| Compound | Space group | Theory | Remark | Formation energy per atom [eV per atom] | lab value |
|---|---|---|---|---|---|
| Rh4Ti4Sb3As | P-43m, No. 215 | r2SCAN | - | -0.95 | - |
| CeCuCd | P-62m | HSE06 | doubtful: it includes the strain energy of another functional's geometry | -0.45 | - |
| Cu5Ir3Ti8 | P4mm, No. 99 | PBEsol | - | -0.31 | - |
| C14H18Br2I2N2 | P-1 | PET-MAD-S 1.6 (machine-learned potential) | - | -0.14 | - |
| ZrHf2S4Te2 | P3m1, No. 156 | r2SCAN+D3(BJ) | - | -1.58 | - |
| BiTe | Fm-3m, No. 225 | LDA | - | -0.07 | BiTe (P-3m1): formation enthalpy -34 kJ/mol (298 K, EMF of concentration cells) |
| CoNi5Si6 | Pmm2 | mBEEF | - | -0.42 | - |
| YPdMn | Pmma | WC | not the ground state; doubtful: it includes the strain energy of another functional's geometry | -0.21 | - |
| CuIrTi2Zr2 | P4/mmm, No. 123 | PBEsol | - | -0.39 | - |
| In5AlP4Sb2 | P3m1 | r2SCAN+SOC | - | -0.30 | - |
| TiTa4C5 | R-3m, No. 166 | r2SCAN+rVV10 | doubtful: it includes the strain energy of another functional's geometry | -0.84 | - |
| Pt5Se9Te | Cm | rev-vdW-DF2 | - | -0.37 | - |
| Hf2ZrTaW4Si4 | Amm2 | HSE06 | - | -0.41 | - |
| Al3AgCo2 | P3m1, No. 156 | SevenNet-0 (machine-learned potential) | - | 0.02 | - |
| Co3Mn | P6_3/mmc, No. 194 | PBEsol | doubtful | 0.01 | - |
| AgMn2 | I4/mmm, No. 139 | RPA@PBEsol | not the ground state; doubtful: it includes the strain energy of another functional's geometry | 0.20 | - |
| SnZnCdO4 | Pmma, No. 51 | MACE-MPA-0 (machine-learned potential) | - | -1.56 | - |
| PbZnCdSe4 | I-4, No. 82 | r2SCAN | - | -0.51 | - |
| Rh4TiHf3Si4 | Cc, No. 9 | HSE06 | doubtful: it includes the strain energy of another functional's geometry | -1.20 | - |
| Al2Cu2PtIrNi2 | P-4m2, No. 115 | PBEsol | - | -0.37 | - |
| Co3Fe | Pmmn, No. 59 | PET-OMat-S (machine-learned potential) | - | 0.02 | - |
| CaBa2S3 | P-3m1, No. 164 | r2SCAN | - | -2.40 | - |
| Zr3Ta5N8 | Amm2 | r2SCAN+SOC | - | -1.44 | - |
| Pt2LaGeSb | P4/nmm, No. 129 | OFR2 | doubtful: it includes the strain energy of another functional's geometry | -0.99 | - |